First-principles data

## ScCuKTe3 in No. 63
r2SCAN meta-GGA results
volume per atom: 29.9 A^3/atom

## AlSiTe3 in No. 162
r2SCAN+D4 results
volume per atom: 29.4 A^3/atom

## Hf3Ba4O10 in No. 139
PBE0 results
volume per atom: 15.4 A^3/atom

## In3AsP2 in Imm2
r2SCAN+rVV10 results
volume per atom: 26.3 A^3/atom

## In4YLi3 in No. 229
r2SCAN+rVV10 results
volume per atom: 22.0 A^3/atom

## Hf2ZrC2 in C2/m
r2SCAN meta-GGA results
volume per atom: 15.2 A^3/atom

## BiAs in No. 160
r2SCAN+rVV10 results
volume per atom: 27.9 A^3/atom

## Bi2Ba2CsO7 in No. 107
r2SCAN meta-GGA results
volume per atom: 17.6 A^3/atom

## Mn2DySi2 in No. 139
r2SCAN meta-GGA results
volume per atom: 15.7 A^3/atom

## PtFe3 in No. 225
r2SCAN meta-GGA results
volume per atom: 13.0 A^3/atom
experiment: PtFe3 (Pm-3m): volume = 12.97 Å³/atom (diffraction)

## TcMoB in No. 63
r2SCAN meta-GGA results
volume per atom: 11.7 A^3/atom

## TiCu4Se4 in No. 215
r2SCAN meta-GGA results
volume per atom: 19.7 A^3/atom

## InMg2N in No. 63
r2SCAN meta-GGA results
volume per atom: 16.8 A^3/atom

## Sn3Sr2O8 in No. 12
r2SCAN meta-GGA results
volume per atom: 14.9 A^3/atom

## Ru2Ba3O9 in No. 15
r2SCAN+U results
volume per atom: 14.5 A^3/atom

## Sn2NiLi2 in No. 141
r2SCAN meta-GGA results
volume per atom: 18.0 A^3/atom

## SnZn5La2 in No. 63
r2SCAN meta-GGA results
volume per atom: 21.6 A^3/atom
experiment: volume = 21.76 Å³/atom (200 K, diffraction)

## ε-Bi2O3
r2SCAN meta-GGA results
volume per atom: 18.2 A^3/atom
experiment: volume = 17.62 Å³/atom (293 K, diffraction)

## Ba4Pt3O9 in P1
r2SCAN meta-GGA results
volume per atom: 15.9 A^3/atom

## LuIrSn in P-62m
r2SCAN meta-GGA results
volume per atom: 20.2 A^3/atom

## dhcp Pr in No. 194
r2SCAN meta-GGA results
volume per atom: 36.6 A^3/atom
experiment: volume = 34.56 Å³/atom (diffraction)

## Pd2GaSe in P21/m, no spin
r2SCAN meta-GGA results
volume per atom: 17.3 A^3/atom

## Ba2LaRh in P4/nmm
r2SCAN+rVV10 results
volume per atom: 42.4 A^3/atom

## SrLi2Br4 in No. 62
r2SCAN+rVV10 results
volume per atom: 24.9 A^3/atom